First-principles data

formula  symmetry  system  theory  remark  result  experiment
hcp molybdenum  -  -  PW91  -  atomic volume 16.1 Å3/atom  Mo (Im-3m): volume 15.59 Å³/atom (diffraction)
LaFePtGe₂ (lanthanum iron platinum germanide)  I-4m2, no. 119  +3% biaxial strain in the (001) plane  GGA-PBE  -  lattice constant a 4.451 Å; lattice parameter c 9.952 Å; density ρ 9.012 g cm⁻³; ⟨dNN⟩ 2.680 Å; minimum distance from Ge to its nearest neighbors 2.515 Å; longest Ge–neighbour distance in the first coordination sphere 2.633 Å  -
indium bismuthide  P4/nmm, no. 129  -2.4% uniaxial strain along [001]  GGA-PBE  -  lowest zone-centre optic mode frequency (negative when imaginary) 41.68 1/cm  -
Ta₂Nb₄AsP₅  Cm, no. 8  -1% uniaxial strain along [010]  r²SCAN  -  lattice constant a 12.00 Å; b lattice parameter 3.309 Å; lattice parameter c 10.13 Å; density ρ 8.290 g cm⁻³; ⟨dNN⟩ 2.535 Å; minimum distance from Ta to its nearest neighbors 2.523 Å  -
CoNiAl₂ intermetallic  R3m, no. 160  -  EAM (force field)  doubtful: it relaxed to a cell whose proportions differ from the given one's by over 8%  lowest zone-centre optic mode frequency (negative when imaginary) 92.56 1/cm  -
hexagonal yttrium disilicide  -  +2% biaxial strain in the (0001) plane  GGA-PBEsol  without LO-TO splitting  ω_max(Γ) 372 1/cm  -
Pb2GeSiO8  P3  -  HSE06@PBE  -  calculated direct band gap 3.007 eV  -
AgIn  P3m1  -0.8% uniaxial strain along [0001]  revPBE  doubtful  DOS within ~0.2 eV of EF 0.322 states/eV per atom  -
Y₃In₂BN₆  P4mm, no. 99  -  revPBE  doubtful  DOS within ~0.4 eV of EF 0.168 states/eV per atom  -
ordered WS₁.₇₅Se₀.₂₅  P3m1, no. 156  +1% biaxial strain in the (0001) plane  HSE06@PBE  -  calculated energy gap 1.19 eV  -
HfZrTiGeO8  I-4  -  GGA-PBEsol  -  formation energy from the elements -3.06 eV atom⁻¹  -
Ruddlesden-Popper Sr2ZrO4  I4/mmm  -1.6% uniaxial strain along [001]  GGA-PBEsol  doubtful  average electron effective mass 0.52 m_0  -
GeSb₂S₄  -  two-dimensional structure  DFT-LDA  doubtful  E_vac − E_CBM 5.14 eV  -
CsCl  Pm-3m  -  AM05  without LO-TO splitting  ω_max(Γ) 86 1/cm  CsCl (Pm-3m): highest zone-centre phonon 101 cm⁻¹ (film, far-infrared transmission)
tungsten ditelluride  -  two-dimensional structure  SCAN  -  ionisation energy 4.82 eV  -
cubic potassium aluminate  -  -  GGA-PBEsol  -  atomic volume 16.1 Å3/atom  KAlO2 (Pbca): volume 14.35 Å³/atom (300 K, diffraction)
Gd2Cu6P5  I4/mmm  -  PBE+U  -  formation energy from the elements -0.52 eV atom⁻¹  -
AlB5N4P2  P3m1  -  PBE+D3(BJ)  -  formation energy from the elements -0.27 eV atom⁻¹  -
WSnS₄ (tungsten tin sulfide)  P-3m1, no. 164  -  HSE  doubtful: the step to a band edge, which was taken from another method's bands, may not hold here  calculated energy gap 0.21 eV  -
HfTi₂N₃ (hafnium titanium nitride)  P2₁/m, no. 11  -  r²SCAN+SOC  -  formation energy from the elements -1.91 eV atom⁻¹  -
SnGe₂S₃  C2/m, no. 12  -  GGA-PBE  -  atomic volume 21.9 Å3/atom  -
Hf₃GeSi₂N₈  Pm, no. 6  -  HSE06@PBE  -  calculated direct band gap 3.212 eV  -
InNbS4  R-3m  at 20 GPa  GGA-PBEsol  -  atomic volume 15.5 Å3/atom  -
zincblende Si₀.₅Ge₀.₅  F-43m, no. 216  -  PBE0@PBE  -  calculated energy gap 1.69 eV  Si0.5Ge0.5 (alloy, amorphous): optical gap 1.43 eV (film, hydrogenated a-Si,Ge:H, about 50 at.% Ge, magnetron sputtered, Tauc plot)